Simulation summary

According to PET-OMat-S (machine-learned potential), EuCo<sub>2</sub>Al<sub>9</sub> intermetallic (P6/mmm) (at 10 gigapascals) has a volume of 15.8 Å3/atom. Measurements on EuCo2Al9 (P6/mmm) at ambient pressure find a volume of 17.40 Å³/atom (293 K, diffraction).
According to r2SCAN, α-Zr (P63/mmc) (at 2 GPa) has a density of states within about 0.2 eV of the Fermi energy of 0.836 states/eV per atom.
At the PBE level, GeSi<sub>2</sub> (P3m1) shows a volume of 21.5 Å3/atom.
At the Stillinger-Weber (force field) level, wurtzite CdSe (P63mc) (+1.5% biaxial strain in the (0001) plane) (remark: without LO-TO splitting) shows a highest-frequency Γ mode without LO–TO splitting of 255 1/cm.
According to PBE, Ruddlesden-Popper Sr3Mo2O7 (I4/mmm) (+1% biaxial strain in the (001) plane) has a density of states within about 0.4 eV of the Fermi energy of 0.369 states/eV per atom and a direction-averaged in-plane stress σ<sub>ip</sub> (positive for tension) of 2.653 GPa.
According to MACE-MPA-0 (machine-learned potential), Cs<sub>2</sub>InBiF<sub>6</sub> (cesium indium bismuth fluoride) (Fm-3m) has a min. optical phonon freq. at Γ (imag. as negative) of -59.27 1/cm.
At the PBEsol level, Sc<sub>5</sub>In<sub>2</sub>GaN<sub>8</sub> (scandium indium gallium nitride) (Cm) (+0.75% [100] uniaxial strain) shows a volume of 11.4 Å3/atom.
At the r2SCAN level, AgIn intermetallic (P-3m1) (under biaxial strain of +2% in the (0001) plane) (remark: doubtful: the k-mesh, or the interpolation on it, may be too coarse) shows a density of states within about 0.2 eV of the Fermi energy of 0.342 states/eV per atom and an average electron speed at the Fermi level of 10.08 10⁵ m/s.
According to PBE, B19 PdTi (Pmma) (+1.5% [010] uniaxial strain) has a calculated bandgap energy of 0.00 eV.
At the PBE level, In (R-3m) (remark: doubtful: it relaxed to a cell whose proportions differ from the given one's by over 8%) shows a volume of 27.8 Å3/atom. In experiments on In (I4/mmm), the volume is 25.49 Å³/atom (diffraction).
At the r2SCAN level, rhombohedral AlF<sub>3</sub> shows a calculated bandgap energy of 9.02 eV. Experiment gives it a band gap of 11.0 eV (approximate value).
At the PBE+D3(BJ) level, GeSiN2 (P3m1) shows a volume of 13.2 Å3/atom.
At the PBE level, Ga<sub>5</sub>YN<sub>6</sub> (gallium yttrium nitride) (P3m1) shows a calculated minimum vertical band gap of 1.522 eV.
According to optB86b-vdW, TiNbN<sub>2</sub> (titanium niobium nitride) (P4/mmm) (under biaxial strain of -0.8% in the (001) plane) has a calculated bandgap energy of 0.00 eV.
According to PBE, Fe<sub>3</sub>In<sub>2</sub> intermetallic (R-3m) has a magnetization M of 1.19 μ_B/atom.
At the LDA level, HfZr<sub>2</sub>WN<sub>4</sub> (hafnium zirconium tungsten nitride) (P3m1) (at 4.5 gigapascals) shows a calculated bandgap energy of 0.00 eV.
According to PBE, Ba<sub>2</sub>ZrPbO<sub>6</sub> (barium zirconium lead oxide) (P4/mmm) (under biaxial strain of -1.5% in the (001) plane) has a lattice parameter along the a axis of 4.230 Å, a length of lattice vector c of 8.627 Å, a ρ of 7.198 g/cm³, an average nearest-neighbor distance ⟨d<sub>NN</sub>⟩ of 2.285 Å, a shortest bond length from Zr to its first coordination sphere of 2.099 Å and a first-shell Zr bond distance (max.) of 2.115 Å.
At the GFN1-xTB (tight binding) level, SiC (Pmm2) (under biaxial strain of +1.2% in the (010) plane) shows a density of states within about 0.2 eV of the Fermi energy of 0.210 states/eV per atom, an energy difference ΔE with respect to the unstrained lattice of 3.227 meV atom⁻¹ and a direction-averaged in-plane stress σ<sub>ip</sub> (positive for tension) of 3.704 GPa.
According to PET-OMAD-S (machine-learned potential), Zr<sub>3</sub>Nb<sub>3</sub>C<sub>4</sub> (zirconium niobium carbide) (P3m1) has a min. optical phonon freq. at Γ (imag. as negative) of -42.32 1/cm.
According to HSE06, K<sub>2</sub>TaNbO<sub>6</sub> (potassium tantalum niobium oxide) (R3m) (under biaxial strain of -1.5% in the (0001) plane) has a calculated bandgap energy of 3.54 eV. In the lab, unstrained KTa0.5Nb0.5O3 (alloy) shows a band gap of 3.6 eV.
According to PBE+U, Cs<sub>2</sub>Bi<sub>2</sub>Fe<sub>2</sub>O<sub>7</sub> (cesium bismuth iron oxide) (P-3m1) has an E<sub>f</sub> of -1.72 eV/atom.
According to PET-OMAD-S (machine-learned potential), B2 ScAl (Pm-3m) (-2.4% biaxial strain in the (001) plane) has a min. optical phonon freq. at Γ (imag. as negative) of 294.1 1/cm.
According to PBEsol, Bi2RuFeO6 (R3) (+2.4% uniaxial strain along [0001]) has a calculated bandgap energy of 0.00 eV.
At the PBE+D3(BJ) level, W3ReSe8 (P-6m2) shows an E<sub>f</sub> of -0.44 eV/atom.
At the r2SCAN level, PdCoGeSi (Pmn21) (remark: doubtful: it includes the strain energy of another functional's geometry) shows an E<sub>f</sub> of -0.30 eV/atom.
At the PET-OMAD-S (machine-learned potential) level, AlIn<sub>4</sub>BP<sub>6</sub> (P3m1) shows a shear modulus (VRH average) of 28.53 GPa, a Hill Young's modulus E<sub>H</sub> of 75.70 GPa, a C11 of 101.1 GPa, a C12 of 57.92 GPa, a C13 of 46.20 GPa and a C33 of 159.8 GPa.
According to GFN1-xTB (tight binding), In3P2As (Imm2) has a min. optical phonon freq. at Γ (imag. as negative) of 39.89 1/cm.
At the r2SCAN+rVV10 level, α-cristobalite SiO2 (P41212) (remark: without LO-TO splitting) shows a highest-frequency Γ mode without LO–TO splitting of 1182 1/cm. When it is measured, the highest zone-centre phonon is 1196 cm⁻¹ (powder, infrared spectroscopy).
According to MACE-MPA-0 (machine-learned potential), GaTlSeTe (P4/mbm) has an E<sub>f</sub> of -0.49 eV/atom.
At the r2SCAN level, NaLaTa<sub>2</sub>O<sub>6</sub> (sodium lanthanum tantalum oxide) (P4/mmm) (under biaxial strain of +2% in the (110) plane) shows a calculated bandgap energy of 0.00 eV.
At the r2SCAN level, ordered Ti<sub>0.5</sub>Zr<sub>0.5</sub>C (P4/nmm) (remark: doubtful: it includes the strain energy of another functional's geometry) shows an E<sub>f</sub> of -0.97 eV/atom.
According to PBE, MoPt2Si3 (Pmc21) (-1.5% uniaxial strain along [001]) has a density of states within about 0.4 eV of the Fermi energy of 0.218 states/eV per atom, an energy difference ΔE with respect to the unstrained lattice of 3.110 meV atom⁻¹ and an axial stress under uniaxial loading (tensile positive) of -4.541 GPa.